DFT results

* PdBa4 [Pm-3m, no. 221]: HSE06 volume 54.5 Å³/atom
* tetragonal CHN [I4mm]: HSE06+D3 volume 13.9 Å³/atom
* Co5Ta [P-62m, no. 189]: SevenNet-l3i5 (machine-learned potential) volume 11.8 Å³/atom
* Sr2FeTaO6 [P4/mmm]: PBEsol volume 12.3 Å³/atom; vs experimental value: Sr2FeTaO6 (P21/c): volume 12.57 Å³/atom (diffraction)
* HfTl2Cl4Br2 [C2/m, no. 12]: LDA volume 26.2 Å³/atom
* Bi2S2Te [Immm, no. 71]: LDA volume 30.9 Å³/atom
* La4O3 [I4/mmm, no. 139], biaxially strained by -1% in the (001) plane: SevenNet-0 (machine-learned potential) volume 19.7 Å³/atom
* W3Sn [Pm-3n]: r2SCAN+SOC volume 16.7 Å³/atom
* CoTi [Pm-3m, no. 221], biaxially strained by +1% in the (110) plane: PBEsol volume 12.8 Å³/atom
* Zn2TiO4 [I4/mmm]: rigid-ion Morse (force field) volume 11.1 Å³/atom; vs experimental value: Zn2TiO4 (P4322): volume 10.81 Å³/atom (diffraction)
* VSe5 [Cmcm], no spin: r2SCAN+D3(BJ) volume 23.2 Å³/atom
* Ti2NbZr3Ge4 [Amm2, no. 38], biaxially strained by -0.8% in the (100) plane: r²SCAN volume 17.7 Å³/atom
* In2HgPt3 [P4/mmm, no. 123], biaxially strained by +4.5% in the (001) plane: PBEsol volume 17.4 Å³/atom
* RhCuCs2F6 [Fm-3m, no. 225]: PET-MAD-S 1.6 (machine-learned potential) volume 15.6 Å³/atom
* CuIr2Zr3 [Cmmm, no. 65]: PET-OMAD-S (machine-learned potential) volume 17.2 Å³/atom
* Pb3P4 [P-43m, no. 215]: OFR2 volume 26.8 Å³/atom
* Mn2AgSnSe4 [I-42m]: r²SCAN volume 27.1 Å³/atom
* Hf6MoCu [Pmmm]: BEEF-vdW volume 20.1 Å³/atom
* Pd3S [Cmcm, no. 63]: PBEsol volume 15.2 Å³/atom
* Al5GaP6 [P31m, no. 157], +0.5% axial strain in the [11-20] direction: SevenNet-l3i5 (machine-learned potential) volume 20.9 Å³/atom
* ZrSiC2 [P-4m2]: PET-MAD-S 1.6 (machine-learned potential) volume 13.2 Å³/atom
* RuAl2 [I4/mmm], -1% uniaxial strain along [110]: PBEsol volume 13.6 Å³/atom
* chalcopyrite ZnGeAs2, biaxially strained by +3% in the (100) plane: r²SCAN volume 23.3 Å³/atom; vs experimental value: unstrained ZnGeAs2 (I-42d): volume 22.40 Å³/atom (diffraction)
* ordered CdGeAs1.5P0.5 [C2, no. 5]: MACE-MPA-0 (machine-learned potential) volume 25.4 Å³/atom
* Co3PtZr2Si4 [P-4m2, no. 115]: HISS+SOC volume 13.5 Å³/atom
* PbAlTe3 [P-31m, no. 162]: rev-vdW-DF2 volume 31.8 Å³/atom
* MgCd2ZnTe4 [P3m1]: PBEsol volume 32.4 Å³/atom
* C26H17I2NO4 [P-1, no. 2]: rVV10 volume 11.4 Å³/atom
* zinc-blende BeS [F-43m]: PBEsol volume 14.1 Å³/atom
* InHfTi2N4 [P2/m]: r²SCAN volume 10.9 Å³/atom
* Cu3AlPt2TaTi [Pmm2, no. 25], biaxially strained by -1% in the (001) plane: MACE-MPA-0 (machine-learned potential) volume 14.4 Å³/atom
* ordered In0.4Al0.6P0.4Sb0.6 [R3m, no. 160]: PET-MAD-S 1.6 (machine-learned potential) volume 27.7 Å³/atom